| Formula | Symmetry | System | Method | Volume [Å³ per atom] | measured |
|---|---|---|---|---|---|
| CuZrTe₂Cl₆ | P1̄, No. 2 | - | r2SCAN+rVV10 | 29.0 | - |
| PtB | P63/mmc | - | r2SCAN meta-GGA | 11.0 | volume = 9.91 Å³/atom (diffraction) |
| YCo2 | P6/mmm | - | r2SCAN meta-GGA | 17.6 | YCo2 (Fd-3m): volume = 15.65 Å³/atom (diffraction) |
| cerium rhenium boride CeRe₂B₆ | Immm, No. 71 | - | r2SCAN meta-GGA | 10.2 | - |
| tungsten fluoride WF₃ | Pm3̄m, No. 221 | - | r2SCAN+U+rVV10 | 17.5 | - |
| lithium lutetium titanium oxide LiLu₅Ti₂O₁₂ | P1̄, No. 2 | - | r2SCANh | 11.4 | - |
| Li4Ti3O7 | R3 | no spin | r2SCAN+U | 8.8 | - |
| KOH·5H₂O | Cmm2, No. 35 | - | r2SCAN+rVV10 | 7.3 | - |